DFT results

1. MgZrTiO<sub>5</sub> (C2/m): r2SCAN unit-cell edge length a 10.06 angstrom, b-axis length 3.870 angstrom, c-axis lattice parameter 10.21 angstrom, crystal density 4.069 g cm⁻³, ⟨d<sub>NN</sub>⟩ 1.947 angstrom, ∠(a, c) of the conventional cell 92.24 degrees
2. anti-rutile dititanium nitride, Sr substituting for Ti, sublattice concentration 1/16: r2SCAN unit-cell edge length a 5.023 angstrom, c-axis lattice parameter 3.065 angstrom, average distance from the dopant site to its 3 nearest neighbors 2.369 angstrom, change in cell volume per atom 4.933 %
3. Nb<sub>2</sub>MoGa<sub>2</sub> (P4/mbm): r2SCAN unit-cell edge length a 6.761 angstrom, c-axis lattice parameter 3.533 angstrom
4. MnP-type molybdenum monoarsenide: r2SCAN unit-cell edge length a 6.039 angstrom, b-axis length 3.380 angstrom, c-axis lattice parameter 6.373 angstrom, crystal density 8.724 g cm⁻³, ⟨d<sub>NN</sub>⟩ 2.538 angstrom, As–neighbour distance averaged over the 8 closest atoms 2.693 angstrom
5. Fe<sub>4</sub>CoGe<sub>2</sub> (R-3m): r2SCAN unit-cell edge length a 4.052 angstrom, c-axis lattice parameter 17.92 angstrom
6. HfTa<sub>5</sub>C<sub>6</sub> (C2/m), Mn substituting for Ta (site 3 of 3), sublattice concentration 1/15: r2SCAN unit-cell edge length a 5.503 angstrom, b-axis length 9.497 angstrom, c-axis lattice parameter 5.486 angstrom, average distance from the dopant site to its 6 nearest neighbors 2.219 angstrom, change in cell volume per atom -0.417 %
7. HfNi<sub>3</sub>Zn<sub>2</sub> (P-3m1), Cd substituting for Zn (next to 3 Hf, 8 Ni and 3 Zn), sublattice concentration 1/12: r2SCAN unit-cell edge length a 4.188 angstrom, c-axis lattice parameter 10.36 angstrom, average distance from the dopant site to its 14 nearest neighbors 2.772 angstrom, change in cell volume per atom 1.278 %
8. ramsdellite TiO2 (Pnma), As substituting for O (site 1 of 2), 1 in 16: r2SCAN unit-cell edge length a 9.527 angstrom, b-axis length 2.980 angstrom, c-axis lattice parameter 5.093 angstrom, average distance from the dopant site to its 3 nearest neighbors 2.481 angstrom, change in cell volume per atom 6.159 %
9. SrCaMgPSb (Cc): r2SCAN unit-cell edge length a 4.425 angstrom, b-axis length 16.86 angstrom, c-axis lattice parameter 7.704 angstrom
10. AgCu<sub>6</sub> (R-3): r2SCAN unit-cell edge length a 6.850 angstrom, c-axis lattice parameter 6.364 angstrom, crystal density 9.422 g cm⁻³, ⟨d<sub>NN</sub>⟩ 2.527 angstrom, shortest interatomic distance d<sub>min</sub> 2.513 angstrom
11. ThSi2-type YSi2 (I41/amd): r2SCAN unit-cell edge length a 3.986 angstrom, c-axis lattice parameter 14.49 angstrom [experimental value: a = 4.04, c = 13.42 Å (alpha-ThSi2 type)]
12. 1T-TiTe2 (P-3m1), V substituting for Ti, 1 in 9: r2SCAN+D3(BJ) unit-cell edge length a 3.772 angstrom, c-axis lattice parameter 6.549 angstrom, average distance from the dopant site to its 6 nearest neighbors 2.755 angstrom, change in cell volume per atom -0.460 %
13. Zn<sub>3</sub>Ta<sub>2</sub>O<sub>8</sub> (C2/c), Bi substituting for Zn (site 1 of 2), sublattice concentration 1/6: HSE06 unit-cell edge length a 8.974 angstrom, b-axis length 8.354 angstrom, c-axis lattice parameter 9.664 angstrom, average distance from the dopant site to its 4 nearest neighbors 2.314 angstrom, change in cell volume per atom 5.408 %
14. In<sub>2</sub>Al<sub>2</sub>P<sub>3</sub>As (Cm): r2SCAN unit-cell edge length a 7.012 angstrom, b-axis length 4.049 angstrom, c-axis lattice parameter 13.50 angstrom, crystal density 3.973 g cm⁻³, ⟨d<sub>NN</sub>⟩ 2.443 angstrom, As–neighbour distance averaged over the 4 closest atoms 2.532 angstrom
15. Ca<sub>2</sub>Au<sub>3</sub>Bi (P6/mmm), Sr substituting for Ca (next to 12 Au and 2 Ca), sublattice concentration 1/12: r2SCAN unit-cell edge length a 9.677 angstrom, c-axis lattice parameter 3.607 angstrom, average distance from the dopant site to its 14 nearest neighbors 3.389 angstrom, change in cell volume per atom 1.004 %
16. Ru<sub>7</sub>Rh<sub>5</sub> (P-6m2), Ag substituting for Rh (next to 12 Rh), Ag doping level: 20%: PBEsol unit-cell edge length a 2.697 angstrom, c-axis lattice parameter 25.97 angstrom, average distance from the dopant site to its 12 nearest neighbors 2.772 angstrom, change in cell volume per atom 1.785 %
17. Y2ZrRh3 (P-3m1): r2SCAN unit-cell edge length a 4.747 angstrom, c-axis lattice parameter 5.899 angstrom
18. thallium manganese trichloride (Pnma): HSE06 unit-cell edge length a 9.149 angstrom, b-axis length 3.865 angstrom, c-axis lattice parameter 14.90 angstrom, crystal density 4.611 g cm⁻³, ⟨d<sub>NN</sub>⟩ 2.649 angstrom, shortest interatomic distance d<sub>min</sub> 2.449 angstrom [experimental value: TlMnCl3 (phase not stated): density = 4.856 g/cm³ (298 K, from lattice constants)]
19. rock-salt cadmium monosulfide (Fm-3m): HSE06 unit-cell edge length a 5.453 angstrom, crystal density 5.917 g cm⁻³, ⟨d<sub>NN</sub>⟩ 2.727 angstrom, Cd–neighbour distance averaged over the 6 closest atoms 2.727 angstrom [experimental value: a = 5.464 Å (powder); CdS (wurtzite, zincblende): density = 4.82 g/cm³ (300 K)]
20. TiAgZn<sub>6</sub> (P4/mmm), Zr substituting for Ti, sublattice concentration 1/4: r2SCAN unit-cell edge length a 4.100 angstrom, c-axis lattice parameter 7.104 angstrom, average distance from the dopant site to its 12 nearest neighbors 2.826 angstrom, change in cell volume per atom 1.533 %
21. WZnAl<sub>2</sub> (I-4m2), Zr substituting for W, sublattice concentration 1/9: r2SCAN unit-cell edge length a 3.720 angstrom, c-axis lattice parameter 8.531 angstrom, average distance from the dopant site to its 12 nearest neighbors 2.804 angstrom, change in cell volume per atom 1.814 %
22. Cd<sub>3</sub>Zn<sub>13</sub>Au<sub>2</sub>Se<sub>12</sub>Te<sub>6</sub> (Cm), dopant pair: middle: r2SCAN unit-cell edge length a 15.44 angstrom, b-axis length 12.50 angstrom, c-axis lattice parameter 10.01 angstrom, shortest Au–Au distance 5.088 angstrom
23. MoCrC<sub>2</sub> (P6<sub>3</sub>/mmc): PBEsol unit-cell edge length a 2.813 angstrom, c-axis lattice parameter 10.80 angstrom
24. Ga<sub>5</sub>Al<sub>2</sub>P<sub>4</sub>As<sub>3</sub> (R3m), Cd substituting for Al (next to 1 As and 3 P), sublattice concentration 1/6: r2SCAN unit-cell edge length a 3.939 angstrom, c-axis lattice parameter 67.42 angstrom, average distance from the dopant site to its 4 nearest neighbors 2.541 angstrom, change in cell volume per atom 0.959 %